First-principles data

With DFT-r2SCAN, we obtain for C14 FeBe₂ in P6₃/mmc a maximum local magnetic moment of 2.39 μB, a saturation magnetic polarisation Js of 0.96 T, a Fermi-level spin polarization magnitude of 2 % and a ferromagnetic stabilization energy relative to the lowest competing magnetic order of 122 meV per magnetic atom. As measured, FeBe2 (P63/mmc) has a net moment of 0.647 μB/atom (at 5 K, by magnetisation measurements). With r2SCAN+rVV10, we obtain for Al₂VS₄ in P3̄m1 a maximum local magnetic moment of 2.28 μB, a saturation magnetic polarisation Js of 0.00 T and a ferromagnetic stabilization energy relative to the lowest competing magnetic order of -112 meV per magnetic atom. Calculations on MnIn₂I₈ in C2/c with r2SCAN+U+rVV10 yield a maximum local magnetic moment of 4.63 μB, a saturation magnetic polarisation Js of 0.00 T and a ferromagnetic stabilization energy relative to the lowest competing magnetic order of -1 meV per magnetic atom. With DFT-r2SCAN, we obtain for LiBa2Fe2N3 in C2/c a maximum local magnetic moment of 2.48 μB, a saturation magnetic polarisation Js of 0.00 T and a ferromagnetic stabilization energy relative to the lowest competing magnetic order of -432 meV per magnetic atom.